Calculated properties

AuCuSn (I4/mmm, #139)
functional: DFT (PBEsol)
bulk modulus: 109 GPa

Ge4NbW (P4/mmm, #123)
functional: MACE-MPA-0 (machine-learned potential)
bulk modulus: 159 GPa

CsCl-type MgPd
functional: DFT-LDA
bulk modulus: 117 GPa

scheelite-type BaO4W
functional: PET-OMAD-S (machine-learned potential)
bulk modulus: 60 GPa
experiment: bulk modulus = 57 GPa (scheelite, powder x-ray diffraction under pressure)